HSE06, with r2SCAN's spin-orbit correction predicts that Al4SbAs3 (No. 215) (light: 638, lifetime: 1, gap: HSE06, bands: semilocal) has a calculated cell absorber Eg of 1.22 eV.
HSE06, with r2SCAN's spin-orbit correction gives the potassium sodium antimonide K2Na7Sb3 (No. 164) (light: sun, lifetime: 1, gap: HSE06, bands: semilocal) a calculated cell absorber Eg of 1.19 eV.
HSE06, with r2SCAN's spin-orbit correction gives Sr4BiSbTe (No. 24) (light: sun, lifetime: 1, gap: HSE06, bands: semilocal) a calculated cell absorber Eg of 1.49 eV.
HSE06, with r2SCAN's spin-orbit correction predicts that MgSb2S4 (No. 62) (light: 520, lifetime: 1, gap: HSE06, bands: semilocal) has a calculated cell absorber Eg of 1.89 eV.
HSE06, with r2SCAN's spin-orbit correction gives CdInSbTe (R3m) a calculated cell absorber Eg of 0.59 eV.
HSE06, with r2SCAN's spin-orbit correction predicts that ZnTe (zinc telluride) (No. 160) (light: 520, lifetime: 1, gap: HSE06, bands: semilocal) has a calculated cell absorber Eg of 2.18 eV. Experiment gives ZnTe (F-43m) a band gap of 2.3 eV (300 K).
HSE06, with r2SCAN's spin-orbit correction and a shift set by hand predicts that TeS7 (No. 14) (light: 450, lifetime: 1, gap: HSE06, bands: semilocal, shift: -0.15) (remark: with an input set by hand) has a calculated cell absorber Eg of 2.39 eV.
HSE06, with r2SCAN's spin-orbit correction gives TeS2 (tellurium disulfide) (No. 5) (light: 520, lifetime: 1, gap: HSE06, bands: semilocal) a calculated cell absorber Eg of 1.77 eV.
HSE06, with r2SCAN's spin-orbit correction gives AgMgZnInTe4 (No. 82) (light: sun, lifetime: 1, gap: HSE06, bands: semilocal) a calculated cell absorber Eg of 1.51 eV.
HSE06, with r2SCAN's spin-orbit correction gives ZnGaAlAs2Se (No. 156) (light: 638, lifetime: 1, gap: HSE06, bands: semilocal) a calculated cell absorber Eg of 1.74 eV.
HSE06, with r2SCAN's spin-orbit correction gives Rb7K2Pt2C4I5 (No. 11) a calculated cell absorber Eg of 1.37 eV.
HSE06, with r2SCAN's spin-orbit correction predicts that kesterite-type copper magnesium tin sulfide (light: sun, lifetime: 1, gap: HSE06, bands: semilocal) has a calculated cell absorber Eg of 1.52 eV. Measurements on Cu2MgSnS4 (I-4) find a band gap of 1.55 eV (film, optical absorption).